Within MS2, IrCu [P4/mmm] (remark: doubtful: it includes the strain energy of another functional's geometry) is found to have a formation energy of 0.28 eV/atom.
CaGa$_{2}$ [P6$_{3}$/mmc, No. 194] was studied in PBEsol, where its formation energy equals -0.55 eV/atom. Experimentally, it has a formation enthalpy of -116 kJ/mol (give or take 0.05, at 298 K, by liquid-gallium solution calorimetry).
ordered CsI$_{0.25}$Br$_{0.75}$ [Im$\bar{3}$m, No. 229] was studied in PBE, where its formation energy equals -2.09 eV/atom.
NbMo5Pt2 [P-4m2] was studied in LDA+SOC (remark: doubtful: it includes the strain energy of another functional's geometry), where its formation energy equals -0.16 eV/atom.
HgZnP [F$\bar{4}$3m, No. 216] was studied in PET-MAD-S 1.6 (machine-learned potential), where its formation energy equals 0.31 eV/atom.
NaGe$_{3}$ [Pm$\bar{3}$m, No. 221] was studied in PBEsol, where its formation energy equals 0.10 eV/atom.
TiSiC2 [P-4m2] was studied in PBEsol, where its formation energy equals -0.04 eV/atom.
ScGaAl2N4 [P4mm] was studied in r²SCAN (remark: doubtful: it includes the strain energy of another functional's geometry), where its formation energy equals -1.26 eV/atom.
Within WC, NbZrN$_{2}$ [P$\bar{6}$m2, No. 187] is found to have a formation energy of -1.59 eV/atom.
Within PET-OMat-S (machine-learned potential), BaAu$_{2}$S$_{2}$ [I4/mmm, No. 139] is found to have a formation energy of -0.61 eV/atom.
PtAuCu6 [Fm-3m] was studied in PBE, where its formation energy equals -0.10 eV/atom.
Within PBE, TiHfCAs [P4/mmm, No. 123] is found to have a formation energy of -0.37 eV/atom.
CuPt-ordered InP$_{0.5}$As$_{0.5}$ [R3m, No. 160] was studied in PET-OMAD-S (machine-learned potential), where its formation energy equals -0.20 eV/atom.
Ba4SO3 [Pm-3m] was studied in PBE (remark: doubtful: it includes the strain energy of another functional's geometry), where its formation energy equals -2.20 eV/atom.
Within PBEsol, Ga$_{3}$PBi$_{2}$ [I$\bar{4}$m2, No. 119] is found to have a formation energy of 0.00 eV/atom.
WGeC$_{2}$ [P$\bar{4}$m2, No. 115] was studied in PBE, where its formation energy equals 0.68 eV/atom.